Calculated properties

Co3NiSi4 (R3), Al substituting for Si (next to 6 Co, 1 Ni and 6 Si), 6.25% Al by DFT-r2SCAN => lattice constant a 6.211 Å, lattice parameter c 7.683 Å, ⟨d⟩ from the doped site to its 13 NNs 2.550 Å, change in cell volume per atom 0.553 %
Sc3BIn (No. 166) by DFT-r2SCAN => lattice constant a 6.622 Å, lattice parameter c 8.102 Å
NaSn5 (No. 113) by DFT-r2SCAN (remark: doubtful: the k-mesh, or the interpolation on it, may be too coarse) => lattice constant a 6.337 Å, lattice parameter c 8.977 Å; vs experiment: a = 6.285, c = 8.794 Å
VWN2 (No. 187), O_N defect, 5.56% O substitution by DFT-PBE => lattice constant a 2.831 Å, lattice parameter c 5.530 Å, ⟨d⟩ from the doped site to its 6 NNs 2.177 Å, change in cell volume per atom 0.327 %
LuScSi2O7 (No. 5), N_O defect (site 1 of 4), 1/21 substitution by DFT-PBE => lattice constant a 6.687 Å, lattice parameter b 8.720 Å, lattice parameter c 4.749 Å, mean nearest-neighbor distance d_NN of the dopant site 1.725 Å, change in cell volume per atom 0.652 %
SrCaF4 (No. 123) by DFT-PBE => lattice constant a 4.017 Å, lattice parameter c 5.714 Å
InAlAsSb (No. 160), Se_As defect, 14.3% Se substitution by DFT-PBE => lattice constant a 3.937 Å, lattice parameter c 21.46 Å, ⟨d⟩ from the doped site to its 6 NNs 2.861 Å, change in cell volume per atom 0.496 %
W4SeS7 (No. 8) by r²SCAN+D3(BJ) => lattice constant a 25.61 Å, lattice parameter b 3.185 Å, lattice parameter c 5.513 Å
NbWCSi (Pmm2), N substituting for C, 12.5% N by DFT-PBEsol => lattice constant a 2.841 Å, lattice parameter b 2.862 Å, lattice parameter c 6.566 Å, ⟨d⟩ from the doped site to its 6 NNs 2.188 Å, change in cell volume per atom -0.354 %
Pt3PdGeSi3 (No. 6) by DFT-r2SCAN => lattice constant a 5.651 Å, lattice parameter b 3.599 Å, lattice parameter c 6.046 Å
AgTePS (No. 9), As_S defect (next to 2 P), 12.5% As substitution by DFT-PBEsol => lattice constant a 13.13 Å, lattice parameter b 4.282 Å, lattice parameter c 12.73 Å, ⟨d⟩ from the doped site to its 2 NNs 2.356 Å, change in cell volume per atom -1.638 %
413 MAX phase Ti4AlN3 by DFT-PBEsol => lattice constant a 2.964 Å, lattice parameter c 23.24 Å; vs experiment: a = 2.98, c = 23.37 Å (MAX phase)